At the DFT-PBE level, NbP (Pnma) (remark: doubtful: it includes the strain energy of another functional's geometry) shows an energy of formation of -0.89 eV/atom.
At the PBE+SOC level, the lead germanide Pb3Ge13 (P3m1) ([1-100], [0001] shear strain component = +2.25%) (remark: doubtful: it includes the strain energy of another functional's geometry) shows an energy relative to the unstrained cell of 0.967 meV/atom.
At the DFT-PBE level, KFe2Se3 (Cmcm) shows a spin polarisation near the Fermi level of 26.30 % and a largest spin moment on one atom of 2.590 μB. When KFe2Se3 (Cmcm) is measured, the ordered moment is 2.1 μB (for Fe, 5 K, neutron powder diffraction).
At the DFT-PBEsol level, the Sr-In-Ga-Pb compound Sr2In2GaPb (P3m1) shows a density of states within about 0.2 eV of the Fermi level of 0.538 states/eV per atom.
At the DFT-PBE level, cubic SrZrO3 (Pm-3m) (+3% (111) biaxial strain) shows a hole mass (harmonic mean over directions) of 1.375 m_e, an energy relative to the unstrained cell of 21.16 meV/atom and a mean in-plane stress, positive in tension of 7.783 GPa.
At the PET-MAD-S 1.6 (machine-learned potential) level, the potassium silver fluoride K2AgF4 (I4/mmm) shows a volume of 17.5 Å³/atom. Experiment gives K2AgF4 (Cmce) a volume of 17.95 Å³/atom (200 K, diffraction).
According to DFT-PBE, ordered AlP0.25As0.75 (Amm2) has a calculated smallest direct gap of 1.447 eV.
At the DFT (LDA) level, the magnesium zinc oxide MgZn2O3 (Cm) (-1.6% (001) biaxial strain) shows a lattice constant a of 16.41 Å, a lattice constant b of 3.170 Å, a lattice constant c of 5.203 Å, a density of 4.981 g/cm³, a mean distance to the nearest neighbour of 1.938 Å and a shortest distance from O to its first shell of neighbours of 1.926 Å.